[r2SCAN+rVV10] ZrSe4 (P4/nbm): volume = 23.9 Å^3/atom
[derived from G0W0@HSE06] Si3O6Br (C2/m), start: HSE06: G0W0 correction to the HSE06 band gap = 2.83 eV
[r2SCAN] Sc3Ge (Pbcm): volume = 22.1 Å^3/atom
[r2SCAN+rVV10] Ti2AuZnSb3 (P21/m): net magnetic moment μ = 0.00 μB/atom
[r2SCAN+U] Fe3TiO6 (Cm): enthalpy of formation = -2.05 eV per atom
[PBEsol] CoZn(010) surface (Pnma): electron work function = 4.86 eV
[r2SCAN+U] SrLa2CoO6 (Pna21) (remark: the magnetic order is undecided): maximum local magnetic moment = 2.99 μ_B, magnetization = 0.36 T, energy of the lowest non-ferromagnetic order relative to the ferromagnetic state = 0.0 meV per magnetic atom
[a learned potential, on a structure that the potential relaxed and DFT didn't] SrGe2As2 (R-3m): equilibrium volume V0 from ML force field relaxation only (no DFT relaxation) = 23.50 Å^3/atom, MLIP formation energy (MLIP-relaxed structure, no DFT relaxation) = -0.459 eV per atom, energy relative to competing phases from a machine-learning potential, on a geometry optimized with the potential but not with DFT = 110 meV per atom
[the learned potential PET-MAD, at its own relaxed structure and not DFT's] zirconium(IV) nitride (I-4m2): mean atomic volume of the MLFF-optimized structure = 12.13 Å^3/atom, MLIP formation energy (MLIP-relaxed structures) = -1.682 eV per atom, MLIP energy above competing phases (MLIP-relaxed structures) = 142 meV per atom [measured: Zr3N4 (I-43d): volume = 10.94 Å³/atom (diffraction)]
[r2SCAN] Sr2CuNiCoFeN4 (P-1): enthalpy of formation = -0.45 eV per atom
[r2SCAN] Ba8Mo8O23 (P4/mmm): enthalpy of formation = -2.56 eV per atom
[r2SCAN] Al3VO7 (R3m): volume = 10.9 Å^3/atom
[r2SCAN] Sc3O5 (P21/c): volume = 12.6 Å^3/atom
[HSE06] VTe (P63/mmc): theoretical band gap = 1.38 eV
[r2SCAN+U+rVV10] CuFeO(OH)2F (P21/m): bulk modulus B = 62 GPa
[r2SCAN+U] YNiCoO4 (Pnma): theoretical band gap = 1.10 eV
[r2SCAN+rVV10] Cu2CSe3 (C2): enthalpy of formation = -0.05 eV per atom
[r2SCAN] Li2AgSiO4 (I-42m): volume = 10.8 Å^3/atom
[HSE06] vanadium monoxide (R-3m): net magnetic moment μ = 1.50 μB/atom
[r2SCAN] Cu3ZnO4 (P2/c): calculated density = 6.31 g/cm^3, formation energy ΔEcp relative to the most competing phases = 83 meV per atom, E_coh = 3.97 eV per atom
[r2SCAN] Fe3CoB3 (C2/m): enthalpy of formation = -0.25 eV per atom
[r2SCAN] NiPdCu2 (P4/mmm): maximum local magnetic moment = 0.64 μ_B, magnetization = 0.00 T, magnitude of the spin polarization at the Fermi level = 0.00 %, energy of the lowest non-ferromagnetic order relative to the ferromagnetic state = -11 meV per magnetic atom
[r2SCAN+U] MgMnO2 (R-3m): bulk modulus B = 163 GPa
[r2SCAN] ZrTi2Si (P4/mmm): calculated density = 5.06 g/cm^3, formation energy ΔEcp relative to the most competing phases = 32 meV per atom, E_coh = 5.53 eV per atom, DOS(EF) = 0.63 per eV per atom